First-principles data

## Mg$_{2}$PCl (space group R3m)
PET-OMat-S+D3(BJ) (machine-learned potential) results
remark: without LO-TO splitting
highest Γ-point phonon frequency: 398 cm^-1

## thiospinel Co$_{3}$S$_{4}$, (001) in-plane biaxial strain of +1%
DFT-PBEsol results
volume per atom: 14 Å3/atom
observed: unstrained Co3S4 (Fd-3m): volume = 14.91 Å³/atom (diffraction)

## η-Cu$_{2}$In (space group P6$_{3}$/mmc)
DFT-PBE results
volume per atom: 16 Å3/atom

## ordered W$_{0.5}$Mo$_{0.5}$Se$_{0.25}$Te$_{1.75}$ (space group Pm), (001) in-plane biaxial strain of +1%
optB88-vdW results
calculated band gap: 0.0 eV

## WRu$_{3}$O$_{8}$ (space group Pmmm), (001) in-plane biaxial strain of -0.5%
DFT-r2SCAN results
a: 3.054 Å
lattice parameter b: 6.411 Å
lattice parameter c: 6.524 Å
density ρ: 7.995 g/cm^3
average nearest-neighbor distance: 1.949 Å
minimum first-shell coordination distance d$_{min}$ of Ru: 1.949 Å

## WO3 (space group Pm-3m), +3% biaxial strain in the (001) plane
PBE0@PBE results
calculated band gap: 2.6 eV
observed: unstrained WO3 (phase not stated): band gap = 2.8 eV (orthorhombic)

## Ba$_{2}$OTe (space group R$\bar{3}$m), +1.5% biaxial strain in (11$\bar{2}$0), no Poisson relaxation
DFT-PBEsol results
calculated band gap: 0.9 eV
observed: unstrained Ba2OTe (P4/nmm): band gap = 2.93 eV (single crystal, optical absorption edge)

## Bi2SeTe2 (space group R3m)
PET-OMAD-S+D3(BJ) (machine-learned potential) results
remark: without LO-TO splitting
highest Γ-point phonon frequency: 155 cm^-1
observed: Bi2SeTe2 (R-3m): highest zone-centre phonon = 155 cm⁻¹ (at 10 K, by Raman scattering, on a single crystal)

## SiGe3 (space group P-6m2)
MACE-MPA-0 (machine-learned potential) results
heat of formation: 0.0 eV per atom

## CdI2-type HfSe$_{2}$, (0001) in-plane biaxial strain of +1%
vdW-DF2 results
hole effective mass m$_{h}$* harmonically averaged over directions: 0.634 m0
elastic strain energy: 2.116 meV atom⁻¹
average in-plane stress (σ$_{xx}$ + σ$_{yy}$)/2 (tensile > 0): 1.191 GPa

## TiSSe, nanosheet, in the unit cell of ZrSSe
DFT-r2SCAN results
electron affinity: 5.6 eV

## VNb2CN2 (space group P-3m1)
MACE-MPA-0 (machine-learned potential) results
heat of formation: -0.8 eV per atom